[PBEsol] ordered LuIn0.5Ga0.5Se3 in P-6m2, No. 187: unit-cell edge length a = 4.338 Å, unit-cell edge length c = 16.16 Å, calculated density = 6.356 g/cm3, average distance from each atom to its closest neighbor = 2.644 Å, min. In–1NN distance = 2.505 Å, longest In–neighbour distance in the first coordination sphere = 2.794 Å
[PBEsol] KBiO2 in R-3m, No. 166, 15 GPa: atomic volume = 15 Å^3/atom; vs observed: KBiO2 (C2/c) at ambient pressure: volume = 18.92 Å³/atom (diffraction)
[LDA] Bi5SbS6 in P3m1, No. 156: atomic volume = 25 Å^3/atom
[PBE] CrNbO4 (chromium orthoniobate) in Cmmm, No. 65, same cell size and shape as VNbO4: average distance from each atom to its closest neighbor = 1.996 Å, avg. NN distance at the Cr site (6 neighbors) = 2.002 Å
[r2SCAN] MnRhAuSn in F-43m, No. 216, 15 GPa: electronic density of states near the Fermi level (within about 0.2 eV) = 0.414 states/eV per atom, Fermi velocity averaged over the Fermi surface = 7.385 10⁵ m/s, spin polarization around the Fermi energy = -9.02 %, maximum atom-resolved spin moment = 3.951 Bohr magnetons
[PET-MAD-S 1.6 (machine-learned potential)] 4H-carborundum in P63mc, No. 186, biaxially strained by +1.6% in the (0001) plane: atomic volume = 11 Å^3/atom; vs observed: unstrained SiC (R3m): volume = 10.36 Å³/atom (diffraction)
[WC] rock salt titanium(III) nitride in Fm-3m, No. 225, +2% [001] uniaxial strain, lateral dimensions fixed: electronic density of states near the Fermi level (within about 0.2 eV) = 0.433 states/eV per atom, Fermi velocity averaged over the Fermi surface = 6.897 10⁵ m/s
[LDA] WVS2Se2 in P-6m2, No. 187, +1% strain applied along the [1-100] axis: calculated energy band gap = 0.0 eV
[PBE+D3] ordered In0.5Ga0.5Se in R3m, No. 160: atomic volume = 28 Å^3/atom
[PBE] Fe2HfSi2 in Pbcm, No. 57: ΔE_f = -0.7 eV atom⁻¹
[EAM (force field)] Cu3Au-type Ni3Pt: atomic volume = 11 Å^3/atom
[PW91] LiMgPt4 in P-6, No. 174: ΔE_f = -0.6 eV atom⁻¹
[r2SCAN] RuCo3NiSi10 in Imm2, No. 44: unit-cell edge length a = 3.777 Å, lattice constant b = 5.445 Å, unit-cell edge length c = 19.02 Å, calculated density = 5.241 g/cm3, average distance from each atom to its closest neighbor = 2.305 Å, min. Co–1NN distance = 2.288 Å
[PBE] ordered Ga1.5Al0.5O3 in Cm, No. 8, -0.8% strain applied along the [010] axis: atomic volume = 11 Å^3/atom
[PBEsol] ordered PbZr0.5Ti0.5O3 in Pmm2, No. 25: atomic volume = 14 Å^3/atom
[PBE] AlCu in Pmmn, No. 59, biaxially strained by +1.2% in the (010) plane: atomic volume = 14 Å^3/atom; vs observed: unstrained AlCu (C2/m): volume = 14.03 Å³/atom (diffraction)